Computed values

| Formula | Space group | lab value | Functional | Result |
|---|---|---|---|---|
| delafossite GaCuO₂ | R-3m | a = 2.977, c = 17.171 Å (delafossite) | rVV10 | lattice parameter a 3.034 Å; c lattice constant 17.394 Å |
| Ni₃TeO₆ | R3 | volume = 10.34 Å³/atom (diffraction) | r²SCAN | atomic volume 10.3 Å³ per atom |
| bismutocolumbite (NbBiO₄) | - | - | r2SCAN+D3 | clamped-ion dielectric permittivity ε(∞) 5.61 |
| gamma-TiAl | P4/mmm | formation enthalpy = -72.7 kJ/mol | r²SCAN | formation energy -0.45 eV/atom |